Calculated properties

With optB86b-vdW, we obtain for AcInSe2 in I41/amd a volume of 32.4 Å³/atom.

Calculations on OsAlMnO6 in P-42_1m, no. 113 with DFT-r2SCAN yield a volume of 9.7 Å³/atom.

Calculations on Al2N in Pmn21 with DFT-r2SCAN yield a volume of 12.5 Å³/atom.

Calculations on Fe14O19(OH)4·H2O in C2, no. 5 with r2SCAN+U+rVV10 yield a volume of 9.1 Å³/atom.

With DFT-r2SCAN, we obtain for Ga3Co13 in Amm2, no. 38 a volume of 11.3 Å³/atom.

Calculations on Au3Mn2Si in P2_1/m, no. 11 with DFT-r2SCAN yield a volume of 17.5 Å³/atom.

With r2SCAN+rVV10, we obtain for C in Fd-3m, no. 227 a volume of 5.6 Å³/atom. As measured, C (Fd-3m) has a volume of 5.67 Å³/atom (293 K, diffraction).

With DFT-HSE06, we obtain for čejkaite (Na4UO11C3) in Cc, no. 9 a volume of 12.8 Å³/atom. Experiment gives Na4UO11C3 (Cc) a volume of 12.68 Å³/atom (298 K, diffraction).

Calculations on W4H3 in I-43d with DFT-r2SCAN yield a volume of 10.1 Å³/atom.

With DFT-HSE06, we obtain for SrMgTe2 in I-42d a volume of 36.6 Å³/atom.

Calculations on Al3GaO6 in P-1, no. 2 with DFT-r2SCAN yield a volume of 9.6 Å³/atom.

Calculations on HfWO4 in I-4m2 with DFT-r2SCAN yield a volume of 13.2 Å³/atom.

With r2SCAN+U, we obtain for beta-V2O5 a volume of 11.6 Å³/atom. Experiment gives V2O5 (Pmmn) a volume of 12.65 Å³/atom (diffraction).

With DFT-r2SCAN, we obtain for Al8Fe4Sc in I4/mmm, no. 139 a volume of 14.1 Å³/atom.

Calculations on ZnCo4 in R-3m, no. 166 with DFT-r2SCAN yield a volume of 11.2 Å³/atom.

With DFT-r2SCAN, we obtain for Zr2TiO6 in Pbcn a volume of 10.9 Å³/atom.

With DFT-r2SCAN, we obtain for CaTc(BO3)2 in R-3 a volume of 10.7 Å³/atom.

With r2SCAN+rVV10, we obtain for Pt3Se2 in P-62m, no. 189 a volume of 18.7 Å³/atom.

Calculations on FeTe2 in C2/m with r2SCAN+rVV10 yield a volume of 24.1 Å³/atom. In experiments on FeTe2 (Pnnm), the volume is 21.44 Å³/atom (diffraction).

With r2SCAN+rVV10, we obtain for GeBPO5 in P2_1/c, no. 14 (spin-restricted) a volume of 12.7 Å³/atom.

With DFT-r2SCAN, we obtain for IrZnBa2O6 in R-3m, no. 166 a volume of 13.8 Å³/atom.

Calculations on Mn2VTi3C in F-43m, no. 216 with DFT-r2SCAN yield a volume of 13.6 Å³/atom.

Calculations on TaAgSb2Te6 in P3, no. 143 with r2SCAN+rVV10 yield a volume of 29.8 Å³/atom.

Calculations on Co3ScGe3 in C2/m, no. 12 with DFT-r2SCAN yield a volume of 13.6 Å³/atom.